Computed values

r2SCAN meta-GGA run on Al2Ti (I41/amd, no. 141) finished: density of states within about 0.4 eV of the Fermi energy = 0.418 states/eV per atom
r2SCAN meta-GGA run on NiC2N2S2 (C2/m) finished: largest on-site spin moment = 1.490 μB; vs measured: ordered moment = 1.75 μB (for Ni, at 1.5 K, by neutron diffraction, on a powder)
MACE-MPA-0 (machine-learned potential) run on Ni2CuPtFe (Pm, no. 6) finished: formation energy per atom = 0.02 eV atom⁻¹
r2SCAN meta-GGA run on AgP3O8 (C2/m, no. 12) (remark: doubtful) finished: orientationally averaged effective hole mass (harmonic average) = 6.478 m_e
MACE-MPA-0 (machine-learned potential) run on hexagonal perovskite Ta4Ba5O15, substitutional tin on the tantalum site (Sn(Ta)) (3-fold site), site fraction 1/4 finished: energy of substitution = 6.58 eV
MS-PBEl run on Cd6HgSeTe6 (R3m), Sb substituting for Te (site 4 of 6), 1 in 18 (remark: doubtful: the moment doesn't fit the electron count, so bands are partly filled on this k-mesh) finished: total magnetization of the cell = 0.555 μB, largest on-site spin moment = 0.062 μB
DFT (PBEsol) run on LiBaBiI5Cl (P1) finished: Voigt–Reuss–Hill shear modulus = 5.62 GPa, VRH Young's modulus = 14.71 GPa, maximum phonon frequency at Γ (simulation cell) = 261.6 cm^-1, energy relative to the composition-weighted average of LiBaBiCl6 and LiBaBiI6 in their P312 forms = -1.46 meV/atom, VRH Poisson's ratio = 0.308, longitudinal wave velocity of the polycrystalline aggregate = 2.037 km s⁻¹
PET-OMat-S (machine-learned potential) run on NbHf5C3 (P31m, no. 157) finished: Voigt–Reuss–Hill shear modulus = 52.46 GPa, VRH Young's modulus = 140.5 GPa, maximum phonon frequency at Γ (simulation cell) = 607.6 cm^-1, energy relative to the composition-weighted average of Nb2C and Hf2C in their P-3m1 forms = 8.727 meV/atom, VRH Poisson's ratio = 0.339
DFT (PBEsol) run on InPd2La3Mg3(10-10) slab (P-62m, no. 189), 13.0 Å thick film finished: γ_surf = 1.05 J m-2
HSE06+D3(BJ) run on Ag2Ca2Te2ICl (C2/m, no. 12) finished: calculated VBM–CBM gap = 2.64 eV
MACE-MPA-0 (machine-learned potential) run on ZnMgGe4O10 (C2, no. 5) finished: maximum phonon frequency at Γ (simulation cell) = 815.2 cm^-1, energy relative to the composition-weighted average of MgGe2O5 and ZnGe2O5 in their C2/c forms = -0.852 meV/atom
HSE03 run on NiCoTi2Si2 (Pmc21, no. 26) (remark: doubtful: the average over energy may be far from the value at the Fermi level itself, and can even change the other way) finished: density of states within about 0.4 eV of the Fermi energy = 0.536 states/eV per atom
DFT-LDA run on Mg3MnN3 (Cmcm), neutral Mn vacancy, 28-atom cell, from the pure elements (remark: doubtful: it includes the strain energy of another functional's geometry) finished: E_form = 3.85 eV
DFT-LDA run on Ni3CuY2Ge4 (P-4m2, no. 115) finished: density of states within about 0.4 eV of the Fermi energy = 0.463 states/eV per atom
r2SCAN meta-GGA run on Cu6Ag(110) slab (Immm, no. 71), 10.5 Å thick film finished: electron work function = 4.71 eV
r2SCAN meta-GGA run on Sc5SiS5(100) slab (C2/m, no. 12), 5.5 Å thick film finished: γ_surf = 1.66 J m-2
DFT (PBEsol) run on Sn2InAg7Au2 (P3m1, no. 156), neutral nitrogen in an interstitial position (N(i)), pure-element reservoirs, 48-atom supercell finished: E_form = 1.99 eV
GAM run on NaPSe3(010) slab (C2/m, no. 12), 7.7 Å thick film finished: electron affinity = 3.12 eV
HSE06 hybrid DFT run on Ag2CO3 (P21/m), Zr substituting for Ag, 1 in 12 (remark: doubtful: it includes the strain energy of another functional's geometry) finished: energy of substitution = -3.05 eV
DFT (PBEsol) run on AlGa3P4 (I212121, no. 24), substitutional indium on the aluminum site (In(Al)), site fraction 1/4 finished: energy of substitution = 0.88 eV
r2SCAN meta-GGA run on Ca3Pd9B2Sn (P-3m1, no. 164) finished: lattice parameter a = 5.826 Å, c-axis lattice parameter = 9.095 Å
DFT (PBEsol) run on SnGe5SeTe5 (P1, no. 1), substitutional gallium on the germanium site (Ga(Ge)) (site 4 of 5), site fraction 1/10 finished: energy of substitution = -0.18 eV
r2SCAN meta-GGA run on HgTe (F-43m, no. 216), substitutional antimony on the mercury site (Sb(Hg)), site fraction 1/16 (remark: doubtful) finished: energy of substitution = 1.43 eV
HLE17 run on RuPt2O6 (P-31m) finished: magnetization M = 0.07 Bohr magnetons per atom
HSE06 hybrid DFT run on rock-salt SnSe, substitutional calcium on the tin site (Ca(Sn)), site fraction 1/16 finished: calculated E_LUMO − E_HOMO = 0.000 eV
DFT (PBEsol) run on InRu4Hf5(110) slab (P4/mmm, no. 123), 9.0 Å thick film finished: density of states within about 0.2 eV of the Fermi energy = 0.630 states/eV per atom
M11 run on AlIn3Sc2N6 (Pmm2, no. 25) finished: calculated widest DOS gap near the Fermi level EF = 7.443 eV, calculated E_LUMO − E_HOMO = 7.443 eV
MACE-MPA-0+D3(BJ) (machine-learned potential) run on BiSbO4 (I41/a, no. 88) finished: maximum phonon frequency at Γ (simulation cell) = 688.6 cm^-1
HSE06 hybrid DFT run on Ag3Pd2Pt (P-3m1, no. 164), substitutional copper on the palladium site (Cu(Pd)) (next to 6 Ag and 6 Pd), 25% Cu substitution (remark: doubtful) finished: density of states within about 0.4 eV of the Fermi energy = 0.311 states/eV per atom
r2SCAN meta-GGA run on Ba4Sr4Ca5 (I4/m), (101) surface, 16.5 Å film finished: γ_surf = 0.44 J m-2
PET-OMat-S (machine-learned potential) run on Mn2HfZr2S8 (C2/m) finished: volume per atom = 21.7 Å³ per atom
PBEsol+SOC run on PtCo2, (001)-oriented film, ~11 Å thick, outermost Co replaced by Rh (remark: doubtful) finished: density of states within about 0.2 eV of the Fermi energy = 1.418 states/eV per atom